Simulation summary

When cubic NdS in No. 225 is calculated with PBE+U (remark: without LO-TO splitting), the maximum zone-center phonon frequency (no LO-TO splitting) is 254 1/cm.
When rhombohedral Al₂NAs in No. 160 (in the unit cell of Al₂NP) is calculated with revPBE+D3(BJ), the N(E) within ~0.2 eV of EF is 0.171 states/eV per atom and the average vF is 5.143 10⁵ m/s.
When Zr2SnSiO8 in I-4m2 (-1% biaxial strain in the (001) plane) is calculated with PBE, the a-axis lattice constant is 6.735 angstrom, the unit-cell edge length c is 6.484 angstrom, the theoretical density is 5.163 g cm⁻³, the average nearest-neighbor distance is 1.850 angstrom, the shortest Sn–X distance (X in the first shell) is 1.929 angstrom and the longest Sn bond length in the first coordination shell is 1.929 angstrom.
When orthorhombic TiSiO₄ in No. 65 ((001) in-plane biaxial strain of -1%) is calculated with MACE-MPA-0+D3(BJ) (machine-learned potential), the frequency of the lowest Γ-point optical mode (negative values denote imaginary frequencies) is 172.5 1/cm.
When rhombohedral Y₂Ga₂AlN₅ in No. 166 is calculated with MACE-MPA-0+D3(BJ) (machine-learned potential), the ΔEf is -0.96 eV per atom.
When Mg2SnSiN4 in I-4 (+3% biaxial strain in the (001) plane) is calculated with PBEsol, the elastic strain energy is 8.673 meV/atom and the ⟨σ∥⟩ (tension positive) is 3.723 GPa.
We ran LDA on trigonal TaMoSSe₃ in No. 156 and found that its N(E) within ~0.2 eV of EF is 0.451 states/eV per atom.
When orthorhombic SrPbTiSnO₆ in No. 25 ((001) in-plane biaxial strain of +3%) is calculated with LDA (remark: doubtful), the elastic strain energy is 21.51 meV/atom.
When trigonal CdZnTe₂ in No. 156 ((0001) in-plane biaxial strain of -3%) is calculated with PBE+SOC, the theoretical minimum vertical band gap is 0.502 eV.
We ran LDA on trigonal GeY₂Sb₂Te₇ in No. 156 (in the unit cell of GeBi₂Sb₂Te₇) and found that its orientationally averaged effective hole mass (harmonic average) is 0.375 m_0.
We ran HSE06@PBE on ZrS2 in Pca21 (+1.5% uniaxial strain along [100]) and found that its theoretical minimum vertical band gap is 2.232 eV.
We ran MS2 on W5Si3 in I4/mcm (+2% uniaxial strain along [001]) and found that its theoretical VBM–CBM gap is 0.00 eV. When unstrained W5Si3 (I4/mcm) is measured, the band gap is 0 eV (a metal, no gap).
We ran revPBE+D3 on hexagonal LaI₃ in No. 176 and found that its average volume per atom is 39.3 A^3/atom.
When tetragonal BaIn₄Si₃ in No. 123 is calculated with PBE, the frequency of the lowest Γ-point optical mode (negative values denote imaginary frequencies) is 38.72 1/cm.
We ran PBE on CdHgSTe in P4/mmm (at 4.5 GPa) and found that its theoretical VBM–CBM gap is 0.00 eV.
We ran LDA on orthorhombic Au₂WS₄ in No. 46 (remark: doubtful: it includes the strain energy of another functional's geometry) and found that its ΔE vs. P4̄2m order is 192.9 meV/atom.
When wurtzite AlSb (input structure: wurtzite (B4)) is calculated with r²SCAN, the energy relative to the rock-salt phase is -290.6 meV/atom.
We ran vdW-DF2 on CuO2 in Fd-3m (remark: doubtful) and found that its average volume per atom is 12.5 A^3/atom. Experimentally, CuO2 (Fmmm) has a volume of 18.93 Å³/atom (diffraction).
When orthorhombic Ti₄Si₃Ge in No. 69 (-1.2% strain applied along the [001] axis) is calculated with PBEsol, the N(E) within ~0.2 eV of EF is 0.574 states/eV per atom, the elastic strain energy is 0.616 meV/atom and the σ_uniaxial (tensile > 0) is -1.112 GPa.
We ran GFN1-xTB (tight binding) on hexagonal V₂N (-0.5% strain applied along the [112̄0] axis) and found that its average volume per atom is 10.3 A^3/atom.
We ran PBEsol on orthorhombic YAlO₃ in No. 74 and found that its me* is 0.78 m_0.
We ran PBE on a 2D sheet of Pt₃S₃Te₂Se and found that its a-axis lattice constant is 6.499 angstrom, its average nearest-neighbor distance is 2.505 angstrom, its geometric thickness (center to center of the outermost atoms) is 2.662 angstrom, its shortest S–X distance (X in the first shell) is 2.466 angstrom and its longest S bond length in the first coordination shell is 2.480 angstrom.
When 8H-ZnS is calculated with PBE, the average volume per atom is 20.2 A^3/atom. Measurements on it find a volume of 19.71 Å³/atom (8-layer polytype, diffraction).
When C14 SrMg2 in P63/mmc is calculated with PBEsol, the average volume per atom is 30.4 A^3/atom. In the lab, it shows a volume of 31.40 Å³/atom (diffraction).
We ran PBE on cotunnite HfO₂ ((100) in-plane biaxial strain of -1.5%) and found that its average volume per atom is 9.8 A^3/atom. In the lab, unstrained HfO2 (P21/c) shows a volume of 11.53 Å³/atom (diffraction).
We ran LDA on Pb3Ge2Te5 in R-3m (+2% biaxial strain in the (10-10) plane) (remark: doubtful: the gap is so narrow that the bands may be inverted) and found that its orientationally averaged effective hole mass (harmonic average) is 0.090 m_0.
We ran PBE+D3(BJ) on trigonal WNbS₂Se₂ in No. 156 and found that its theoretical density is 7.213 g cm⁻³, its average nearest-neighbor distance is 2.477 angstrom, its a-axis lattice constant is 3.284 angstrom, its unit-cell edge length c is 12.29 angstrom and its average of the 6 shortest interatomic distances from the W site is 2.484 angstrom.
We ran r²SCAN on orthorhombic ZrPtSi₂ in No. 26 (remark: doubtful: it includes the strain energy of another functional's geometry) and found that its ΔEf is -0.59 eV per atom.
When Cd2ZnTe3 in P3m1 is calculated with r²SCAN, the average volume per atom is 32.7 A^3/atom.
We ran PBEsol on tetragonal Ti₃Ga in No. 139 and found that its N(E) within ~0.2 eV of EF is 0.940 states/eV per atom and its average vF is 2.547 10⁵ m/s.
When hexagonal Mn₆AlBSb in No. 174 (ferromagnetic (0001) planes stacked antiferromagnetically) is calculated with WC, the net magnetization is 0.78 μB per atom.
When tetragonal Pb₂HfSnO₆ in No. 107 (at p = 6 GPa) is calculated with mBJ, the orientationally averaged effective hole mass (harmonic average) is 0.729 m_0.